Calculated properties

Q: What does PET-MAD-S 1.6 (machine-learned potential) give for the (101) face of Pd5ZrSc4 (space group P4/mmm, no. 123) (thickness t = 9.5 Å)?
A: The surface energy per unit area is 1.8 J/m².

Q: What does MS-PBEl give for Zr substituting for Ti in TiS (space group P63/mmc) (1 in 18) (remark: doubtful: it includes the strain energy of another functional's geometry)?
A: The energy of substitution is -0.1 eV.

Q: What does DFT (PBEsol) give for SrVO3 (space group P21/m)?
A: The largest local magnetic moment (spin contribution) is 0.769 μB.

Task: estimate the r2SCAN+D3(BJ)-ATM result for a neutral native Rh interstitial in RhLiNa2Cl6 (space group R3, no. 146) (relative to the pure elements, supercell of 30 atoms) (remark: doubtful: it includes the strain energy of another functional's geometry).
Answer: ΔE_f 2.1 eV

Task: estimate the DFT (r2SCAN) result for In on the Ir site in Sn2Ir (space group Fm-3m, no. 225) (1 in every 8 substituted).
Answer: unit-cell parameter a 6.446 angstrom, ⟨d⟩ from the doped site to its 8 NNs 2.973 angstrom and change in average atomic volume 4.017 %

Q: What does DFT (PBEsol) give for Al2Ti (space group Pmmn, no. 59)?
A: The density of states within about 0.2 eV of the Fermi energy is 0.712 states/eV per atom.

Task: estimate the MEAM (force field) result for 9R Li (space group R-3m, no. 166).
Answer: volume per atom 21 A^3/atom
In the lab, Li (R-3m) shows a volume of 21.06 Å³/atom (20 K, diffraction).

Q: What does PBEsol+D3(BJ) give for the (110) face of LiHTe (space group Pmc2_1, no. 26) (thickness t = 11.2 Å)?
A: The electron affinity (EA) is 2.7 eV.